DFT results

Calculations on a neutral Ga vacancy (site 1 of 4) in Ga4TeSe3 [P21/m] (32-atom cell) with r2SCAN+D3(BJ) yield a mean outward displacement of first-shell atoms from the defect site of -0.268 Å and a largest host-atom relaxation distance of 1.197 Å.
Calculations on Zr3FeSi3 [C2/m] with r2SCAN yield a DOS within ~0.4 eV of EF of 0.481 states/eV per atom.
Calculations on the (001) surface of MgLa3Al [Cmcm] (8.2 Å film) with r2SCAN+D3(BJ)+SOC yield an electron work function of 3.06 eV.
With RS-DDH, we obtain for BaInAlTe4 [P4/nbm] a calculated Eg of 1.71 eV.
With optB86b-vdW, we obtain for monoclinic Y6CSe3S2 [C2/m] a DOS within ~0.4 eV of EF of 0.362 states/eV per atom.
Calculations on a neutral Ni vacancy in ScPdNi2 [P4/mmm] (32-atom cell, from the pure elements) with r2SCAN (remark: doubtful) yield a ΔEf of 1.24 eV.
Calculations on monoclinic Si2CGe [C2] with r2SCAN yield an E_form of 0.15 eV atom⁻¹.
With r2SCAN, we obtain for As substituting for N (site 1 of 4) in tetragonal GaIn6N7 [I-4m2] (14.3% As substitution) a lattice parameter a of 3.586 Å, a unit-cell parameter c of 35.87 Å, a ⟨d⟩ from the doped site to its 4 NNs of 2.483 Å and a relative change in mean atomic volume of 10.18 %.
With r2SCAN, we obtain for Sc substituting for Hf (site 2 of 2) in hexagonal ZnHf4GeC2 [P-6m2] (1/16 substitution) a ΔE_sub of 0.22 eV.
Calculations on RuCo2AlC [P4/mmm] with r2SCAN (remark: doubtful) yield a bulk modulus B0 of 230 GPa.
With r2SCAN, we obtain for a neutral O vacancy in Cs2TaOCl5 [I4mm] (36-atom cell, from the pure elements) a ΔEf of 5.59 eV.
Calculations on Re substituting for Si in orthorhombic Mg2SiO4 [Cmc2_1] (1/6 substitution) with PBEsol yield a total spin moment ms of the cell of 3 μ_B and a maximum local spin moment of 1.541 μ_B.
With LDA+SOC, we obtain for hexagonal Co3FeY2 [P6_3/mmc] a DOS within ~0.4 eV of EF of 1.310 states/eV per atom, a maximum local spin moment of 1.835 μ_B and a maximum on-site orbital magnetic moment (absolute value) of 0.067 μ_B.
With PBEsol, we obtain for rhombohedral V2Nb2PbO11 [R-3m] a CBM effective mass of 0.81 m0.
Calculations on trigonal SnK2F6 [P-3m1] with r2SCANh yield a calculated Eg of 7.32 eV.
Calculations on the (110) facet of cubic RhMoTaTi [F-43m] (thickness t = 11.1 Å) with r2SCAN+SOC yield a DOS within ~0.2 eV of EF of 0.629 states/eV per atom.
With GW (G₀W₀@PBE), we obtain for a neutral vacant O site (next to 1 Al, 1 Cu and 2 Ga) in orthorhombic ordered CuGa0.5Al0.5O2 [Pmma] (32-atom supercell) a calculated max. energy gap near EF of 2.695 eV and a calculated HOMO-LUMO energy gap ΔEHL of 2.695 eV. Experimentally, undoped CuGa0.5Al0.5O2 (alloy, R-3m) has a band gap of 2.84 eV (optical absorption).
Calculations on a neutral vacant O site in a sheet of Pb2CaO2Cl2 (35-atom supercell) with HSE06 yield a thickness d from the bottommost to the topmost atom of 3.777 Å, a mean outward displacement of first-shell atoms from the defect site of -0.058 Å and a largest host-atom relaxation distance of 0.218 Å.
Calculations on tetragonal Cu4PdSr2Sb3 [P-4m2] with HSE12 yield a DOS within ~0.4 eV of EF of 0.212 states/eV per atom.
With PBEsol, we obtain for the (11-20) facet of hexagonal InV4C2As [P-6m2] (thickness t = 7.6 Å) an electron work function of 4.11 eV.
Calculations on Ti substituting for Nb in anti-NiAs-type NbN (1/18 substitution) with PBEsol yield a DOS within ~0.4 eV of EF of 0.245 states/eV per atom.
With SCAN, we obtain for the neutral Hf self-interstitial in hexagonal In3Hf5 [P6_3/mcm] (32-atom host supercell, In-rich regime) (remark: doubtful: it includes the strain energy of another functional's geometry) a ΔEf of 1.94 eV.
Calculations on Ge substituting for As (9-fold site) in hexagonal Rh6SrAs4 [P-6m2] (1/12 substitution) with r2SCAN yield a lattice parameter a of 7.241 Å, a unit-cell parameter c of 3.832 Å, a ⟨d⟩ from the doped site to its 9 NNs of 2.533 Å and a relative change in mean atomic volume of -0.126 %.
With r2SCANh, we obtain for Ti substituting for Ta in M'-type TaGdO4 (25% Ti substitution) a calculated max. energy gap near EF of 4.509 eV, a calculated HOMO-LUMO energy gap ΔEHL of 0.000 eV, a total spin moment ms of the cell of 27 μ_B and a maximum local spin moment of 6.775 μ_B.